{"compound": "Hf3S3Se2Te", "space_group": "Cm", "system": "sheet, 2 layers", "method": "HSE06+D3", "calculated band gap [eV]": 0.66}
{"compound": "ZrTiCoPd", "system": "(110) film, about 8 Å thick (on the ordered crystal's own axes)", "method": "r²SCAN", "calculated band gap [eV]": 0.00}
{"compound": "Au", "space_group": "Fm-3m", "method": "TM", "calculated band gap [eV]": 0.00, "measured": "band gap = 0 eV (a metal, no gap)"}
{"compound": "Rh8Pt", "system": "(110) film, about 11 Å thick ({100} on the underlying cubic axes), with Au for the outermost Rh", "method": "HSE", "calculated band gap [eV]": 0.00}
{"compound": "AgAuSr", "space_group": "Pnma, No. 62", "method": "HISS", "calculated band gap [eV]": 0.00}
{"compound": "MnCoSn4", "space_group": "I422", "system": "(100) surface, 9.6 Å film", "method": "GGA-PBEsol", "calculated band gap [eV]": 0.00}
{"compound": "ordered In0.5Al0.5P0.5Sb0.5", "space_group": "R3m, No. 160", "system": "(11-20) face, 6.3 Å thick film", "method": "HSE", "calculated band gap [eV]": 0.85}
{"compound": "CuScOS", "space_group": "R-3m, No. 166", "system": "(11-20) face, 3.6 Å thick film", "method": "HISS", "calculated band gap [eV]": 2.93}
{"compound": "Ga4AgCu3O8", "space_group": "R-3m, No. 166", "method": "GGA-PBEsol", "calculated band gap [eV]": 0.79}
{"compound": "W2Nb3", "space_group": "C2/m, No. 12", "method": "HSE", "calculated band gap [eV]": 0.00}
{"compound": "NbPd2Al3", "space_group": "P4/mmm", "system": "(101) surface, 8.5 Å film", "method": "LDA", "calculated band gap [eV]": 0.00}
{"compound": "TlCO2H", "space_group": "Pnna", "system": "(001) surface, 8.7 Å film", "method": "r²SCAN", "calculated band gap [eV]": 3.32}
{"compound": "MnP-type FeAs", "system": "(001) face, 11.8 Å thick film", "method": "HSE", "remark": "not the ground state", "calculated band gap [eV]": 0.00, "measured": "bulk FeAs (Pnma): band gap = 0 eV (metallic, no gap)"}
{"compound": "RuV3Zr2", "space_group": "P6_3/mmc, No. 194", "system": "(10-10) face, 13.6 Å thick film", "method": "HSE", "calculated band gap [eV]": 0.00}
{"compound": "TaCrC2", "space_group": "P4/mmm, No. 123", "system": "(110) face, 10.8 Å thick film", "method": "HSE", "calculated band gap [eV]": 0.00}
{"compound": "W2TaTi", "space_group": "F-43m, No. 216", "system": "(110) face, 9.0 Å thick film", "method": "HSE12s+SOC", "calculated band gap [eV]": 0.00}
{"compound": "Al4Ag2La3", "system": "slab cut parallel to the (001) plane, thickness ≈ 8 Å, indices referred to the ordered cell", "method": "HSE", "calculated band gap [eV]": 0.00}
{"compound": "Pt2IrLa3", "space_group": "C2/m, No. 12", "system": "(100) face, 13.7 Å thick film", "method": "r²SCAN", "calculated band gap [eV]": 0.00}
{"compound": "CaAuPb2", "space_group": "P4/nmm", "method": "BEEF-vdW", "calculated band gap [eV]": 0.00}
{"compound": "NiFeSe4", "space_group": "P2_1/c, No. 14", "method": "LDA", "calculated band gap [eV]": 0.00}
{"compound": "RuMnNbTi", "space_group": "P4mm, No. 99", "system": "(110) face, 6.4 Å thick film", "method": "r2SCAN+rVV10", "remark": "doubtful", "calculated band gap [eV]": 0.00}
{"compound": "CaBaSb", "space_group": "P4/nmm, No. 129", "system": "(101) face, 12.9 Å thick film", "method": "HSE", "calculated band gap [eV]": 0.00}
{"compound": "SbSeCl", "space_group": "P3m1, No. 156", "system": "atomically thin sheet, 1L", "method": "TASK", "calculated band gap [eV]": 2.20}
{"compound": "MnMg2I4Br2", "space_group": "C2/m, No. 12", "method": "HSE", "calculated band gap [eV]": 3.69}